Calculated properties

We ran DFT-PBEsol on AsB2Sb (space group R3m) (+1.5% uniaxial strain along [1-100]) (remark: without LO-TO splitting) and found that its top zone-centre optical mode is 670 1/cm.
When CaPb3Te4 (space group Cmmm) is calculated with DFT-r2SCAN (remark: without LO-TO splitting), the top zone-centre optical mode is 161 1/cm.
When Li2S3SeSnZn (space group P1) is calculated with PET-MAD-S 1.6 (machine-learned potential) (remark: without LO-TO splitting), the top zone-centre optical mode is 373 1/cm.
We ran DFT-r2SCAN on BiLi2S4Sb (space group P2/m) (remark: without LO-TO splitting) and found that its top zone-centre optical mode is 277 1/cm.
When YAgSe2 (space group P2/m) is calculated with MACE-MPA-0 (machine-learned potential) (remark: without LO-TO splitting), the top zone-centre optical mode is 195 1/cm.
When CaF6Si (space group Fm-3m) is calculated with DFT (LDA) (remark: without LO-TO splitting), the top zone-centre optical mode is 727 1/cm.
We ran DFT-PBEsol on InSc3 (space group P63/mmc) (on the lattice of Ti3In) (remark: without LO-TO splitting) and found that its top zone-centre optical mode is 323 1/cm.
When N2OTi6 (space group P-31m) is calculated with DFT-PBEsol (remark: without LO-TO splitting), the top zone-centre optical mode is 589 1/cm.
When Au2Br6Sn (space group R-3) (at 4 GPa) is calculated with HSE06+D3 (remark: without LO-TO splitting), the top zone-centre optical mode is 224 1/cm.
We ran SevenNet-0 (machine-learned potential) on AuCo2La (space group R3m) (remark: without LO-TO splitting) and found that its top zone-centre optical mode is 158 1/cm.
When S4SeTeZn6 (space group Cm) is calculated with DFT-r2SCAN (remark: without LO-TO splitting), the top zone-centre optical mode is 324 1/cm.
We ran MACE-MPA-0 (machine-learned potential) on Mo2NbV (space group Fm-3m) (remark: without LO-TO splitting) and found that its top zone-centre optical mode is 235 1/cm.
When N4WZr3 (space group Pmm2) is calculated with DFT-PBEsol (remark: without LO-TO splitting), the top zone-centre optical mode is 657 1/cm.
We ran PET-OMAD-S (machine-learned potential) on TlSe-type GaInSe2 (space group I4/mcm) (remark: without LO-TO splitting) and found that its top zone-centre optical mode is 266 1/cm.
When Al3BaMg (space group I-4m2) (+2% uniaxial strain along [100]) is calculated with DFT-HSE06 (remark: without LO-TO splitting), the top zone-centre optical mode is 317 1/cm.
We ran MEAM (force field) on Al3Fe4 (space group I4/mmm) (+1.5% uniaxial strain along [001]) (remark: without LO-TO splitting) and found that its top zone-centre optical mode is 358 1/cm.
We ran DFT-PBEsol on Ag2PbSe4Zn (space group I-4) (remark: without LO-TO splitting) and found that its top zone-centre optical mode is 202 1/cm.
When MgNbVO2F8 (space group Cm) (+3.6% uniaxial strain along [100], other dimensions held) is calculated with r2SCAN+D3(BJ) (remark: without LO-TO splitting), the top zone-centre optical mode is 1121 1/cm.
When In2SnI4 (space group C2/m) (at 0.5 GPa) is calculated with DFT-PBEsol (remark: without LO-TO splitting), the top zone-centre optical mode is 111 1/cm.
When AgAuBr2Cl2 (space group P-1) is calculated with rVV10 (remark: without LO-TO splitting), the top zone-centre optical mode is 308 1/cm.
When Al2CuPdTa2 (space group C2/m) is calculated with HSE03 (remark: without LO-TO splitting), the top zone-centre optical mode is 484 1/cm.
When K4SSe (space group C2/m) is calculated with r2SCAN+rVV10 (remark: without LO-TO splitting), the top zone-centre optical mode is 205 1/cm.
We ran DFT-PBEsol on AuCuIn4Sc6 (space group I4/mmm) (+3% biaxial strain in the (001) plane) (remark: without LO-TO splitting) and found that its top zone-centre optical mode is 239 1/cm.
We ran WC on zinc-blende GeSi (+1.5% uniaxial strain along [110]) (remark: without LO-TO splitting) and found that its top zone-centre optical mode is 409 1/cm. Experiment gives Si0.5Ge0.5 (diamond-type random alloy, Fd-3m) a highest zone-centre phonon of 490 cm⁻¹ (film, 300 K, Raman scattering).